Simulation summary

L12 Ni$_{3}$Pd (space group Pm$\bar{3}$m) | HSE06 | net magnetization: 0.72 μB per atom; vs lab value: Ni0.75Pd0.25 (alloy, Fm-3m): saturation moment per atom 0.59 μB